{"compound": "VW2Si6", "space_group": "Fmmm", "method": "SevenNet-0 (machine-learned potential)", "remark": "without LO-TO splitting", "highest optical phonon frequency at Γ [cm^-1]": 372}
{"compound": "cubic NiSiAs", "space_group": "F-43m, #216", "method": "DFT-LDA", "remark": "without LO-TO splitting", "highest optical phonon frequency at Γ [cm^-1]": 235}
{"compound": "orthorhombic TiTaGe2", "space_group": "Amm2, #38", "method": "DFT (PBEsol)", "remark": "without LO-TO splitting", "highest optical phonon frequency at Γ [cm^-1]": 313}
{"compound": "CdGeCl6", "space_group": "R3", "method": "PBE+D3(BJ)", "remark": "without LO-TO splitting", "highest optical phonon frequency at Γ [cm^-1]": 295}
{"compound": "trigonal CoAl2", "space_group": "P-3m1, #164", "method": "DFT (PBEsol)", "remark": "without LO-TO splitting", "highest optical phonon frequency at Γ [cm^-1]": 346}
{"compound": "monoclinic CoAsP", "space_group": "P21, #4", "method": "PET-OMat-S (machine-learned potential)", "remark": "without LO-TO splitting", "highest optical phonon frequency at Γ [cm^-1]": 408}
{"compound": "rhombohedral GeBiSbTe4", "space_group": "R3m, #160", "method": "DFT-LDA", "remark": "without LO-TO splitting", "highest optical phonon frequency at Γ [cm^-1]": 174}
{"compound": "tetragonal PdZnAl4", "space_group": "I422, #97", "method": "DFT (PBE)", "remark": "without LO-TO splitting", "highest optical phonon frequency at Γ [cm^-1]": 309}
{"compound": "orthorhombic AgCuAl", "space_group": "Imm2, #44", "method": "PET-MAD-S 1.6 (machine-learned potential)", "remark": "doubtful; without LO-TO splitting", "highest optical phonon frequency at Γ [cm^-1]": 261}
{"compound": "PtPb4", "space_group": "Ccce", "method": "EAM (force field)", "remark": "doubtful: it relaxed to a cell whose proportions differ from the given one's by over 8%; without LO-TO splitting", "highest optical phonon frequency at Γ [cm^-1]": 97}
{"compound": "monoclinic CoPdNi2", "space_group": "C2/m, #12", "method": "MACE-MPA-0 (machine-learned potential)", "remark": "without LO-TO splitting", "highest optical phonon frequency at Γ [cm^-1]": 249}
{"compound": "orthorhombic Fe2PtPd", "space_group": "Pmmm, #47", "method": "PET-OMat-S (machine-learned potential)", "remark": "without LO-TO splitting", "highest optical phonon frequency at Γ [cm^-1]": 254}
{"compound": "orthorhombic MnCoB2", "space_group": "Pmn21, #31", "method": "SevenNet-0 (machine-learned potential)", "remark": "without LO-TO splitting", "highest optical phonon frequency at Γ [cm^-1]": 739}
{"compound": "cubic AgCuNiSn", "space_group": "F-43m, #216", "method": "r2SCAN meta-GGA", "remark": "without LO-TO splitting", "highest optical phonon frequency at Γ [cm^-1]": 184}
{"compound": "trigonal ZnSiN2", "space_group": "P3m1, #156", "method": "optB88-vdW", "remark": "without LO-TO splitting", "highest optical phonon frequency at Γ [cm^-1]": 992}
{"compound": "orthorhombic perovskite MgGeO3", "method": "DFT (PBEsol)", "remark": "without LO-TO splitting", "highest optical phonon frequency at Γ [cm^-1]": 728, "experimental value": "MgGeO3 (R-3): highest zone-centre phonon = 722 cm⁻¹ (powder, Raman and infrared spectroscopy)"}
{"compound": "trigonal PdNi2", "space_group": "P-3m1, #164", "method": "MACE-MPA-0 (machine-learned potential)", "remark": "without LO-TO splitting", "highest optical phonon frequency at Γ [cm^-1]": 257}
{"compound": "orthorhombic ordered Sc0.6Al0.4N", "space_group": "Immm, #71", "method": "DFT (PBE)", "remark": "without LO-TO splitting", "highest optical phonon frequency at Γ [cm^-1]": 720}
{"compound": "tetragonal SrMgSe2", "space_group": "P4/mmm, #123", "method": "PET-OMAD-S (machine-learned potential)", "remark": "without LO-TO splitting", "highest optical phonon frequency at Γ [cm^-1]": 208}
{"compound": "rhombohedral InSbSeTe2", "space_group": "R3m, #160", "method": "PBE+D3(BJ)", "remark": "without LO-TO splitting", "highest optical phonon frequency at Γ [cm^-1]": 176}
{"compound": "Co2Cu", "space_group": "P2/m", "method": "EAM (force field)", "remark": "without LO-TO splitting", "highest optical phonon frequency at Γ [cm^-1]": 307}
{"compound": "tetragonal Sr2HfTiO6", "space_group": "I4/m, #87", "method": "DFT-LDA", "remark": "without LO-TO splitting", "highest optical phonon frequency at Γ [cm^-1]": 842}
{"compound": "L10 PdNi", "space_group": "P4/mmm", "method": "MACE-MPA-0 (machine-learned potential)", "remark": "without LO-TO splitting", "highest optical phonon frequency at Γ [cm^-1]": 224}
{"compound": "monoclinic IrCS4", "space_group": "P21/c, #14", "method": "DFT (PBEsol)", "remark": "without LO-TO splitting", "highest optical phonon frequency at Γ [cm^-1]": 1431}